Within r²SCAN, hexagonal Pt4NiLa (P6/mmm) is found to have a volume of 17.8 Å³/atom. Within r²SCAN+rVV10, Sr2Sn (Fm-3m) is found to have a bulk modulus of 28 GPa, a shear modulus of 18 GPa and a Young's modulus of 44 GPa. tetragonal Mn2BaSb2 (I4/mmm) was studied in HSE, where its computed band gap equals 0.78 eV. In the lab, it shows a band gap of 0.41 eV (tetragonal ThCr2Si2-type, four-probe electrical resistivity). orthorhombic CuMn2NaAs2 (Amm2) was studied in r²SCAN, where its density equals 5.06 g/cm³, its energy above competing phases equals 31 meV/atom and its cohesive energy equals 3.32 eV/atom. orthorhombic GaMgYb (Pnma) was studied in r²SCAN, where its density equals 6.40 g/cm³, its energy above competing phases equals 25 meV/atom, its cohesive energy equals 2.63 eV/atom and its states at Fermi level equals 1.19 per eV per atom. rhombohedral TaLi2F7 (R3m) was studied in r²SCAN, where its energy of formation equals -3.35 eV/atom. Within GGA-PBEsol, tetragonal Tl2CaBa4Sb (I4/mcm) is found to have a volume of 37.8 Å³/atom. Within r²SCAN, orthorhombic FeSi (Pnma) is found to have a volume of 12.0 Å³/atom. Within r²SCANh, tetragonal CaRbAs (P4/nmm) is found to have a computed band gap of 2.28 eV. Within GGA-PBE, MgPt2Cu (P4/mmm) is found to have a density of 13.42 g/cm³, an energy above competing phases of -14 meV/atom, a cohesive energy of 4.56 eV/atom and a states at Fermi level of 0.45 per eV per atom. Tc3Ge (R-3m) was studied in r²SCAN, where its net moment equals 0.00 μB/atom. Within HSE, monoclinic NbSCl3 (C2/c) is found to have a computed band gap of 1.99 eV. Within rev-vdW-DF2, rhombohedral Sn2CuP2 (R-3m) is found to have an energy of formation of 0.06 eV/atom. PbSbO2Cl (Cmcm) was studied in r²SCAN+rVV10, where its density equals 7.10 g/cm³, its energy above competing phases equals -70 meV/atom and its cohesive energy equals 4.09 eV/atom. In experiments on PbSbO2Cl (Cmcm), the density is 7.02 g/cm³ (nadorite, single crystal, measured specific gravity). HfMoI2Br5 (P2/c) was studied in r²SCAN+U+rVV10, where its net moment equals 0.00 μB/atom. Within r²SCAN, monoclinic MoBa5Si2O12 (C2) is found to have a volume of 18.1 Å³/atom. hexagonal LaHCl2 (P6_3/mmc) was studied in rev-vdW-DF2, where its computed excess of a free layer's least direct gap over its band gap equals 0.16 eV, its depth of a free layer's highest filled level below the vacuum's equals 7.71 eV, its step in the vacuum level across a free layer equals 0.00 eV, its computed excess of a free layer's band gap over the crystal's equals 0.09 eV and its net moment of a free layer equals 0 μB per nm². cubic FeCo8S8 (Fm-3m) was studied in r²SCAN (remark: the magnetic order is undecided), where its largest atomic moment equals 0.17 μB, its magnetisation equals 0.05 T, its size of the spin polarisation at Fermi level equals 30 % and its lead of parallel spins over the best other order equals 2 meV per magnetic atom. orthorhombic RuPaH3 (Cmcm) was studied in r²SCAN, where its net moment equals 0.16 μB/atom. Within r²SCAN+rVV10, tetragonal Cr2OSe2 (I4/mmm) is found to have an energy above competing phases of 117 meV/atom. BaHfS3 (Pm-3m) was studied in GW (G₀W₀@r²SCAN), where its computed band gap equals 1.80 eV. Within GGA-PBE, trigonal Al9Pt5Ni4 (P-3m1) is found to have a net moment of 0.00 μB/atom. trigonal VNbRb2Br6 (P-3m1) was studied in HSE, where its computed band gap equals 2.75 eV. Within r²SCAN, tetragonal VNbLiF6 (P4_2nm) is found to have a largest atomic moment of 2.21 μB and a magnetisation of 0.53 T.